Calculated properties

* MgNb₂O₆ (magnesium niobate) (P3): r2SCAN meta-GGA energy of formation -2.94 eV per atom [experiment: MgNb2O6 (Pbcn): formation enthalpy = -2576 kJ/mol, or -2.966 eV/atom (powder, DSC heat of reaction of MgO with Nb2O5)]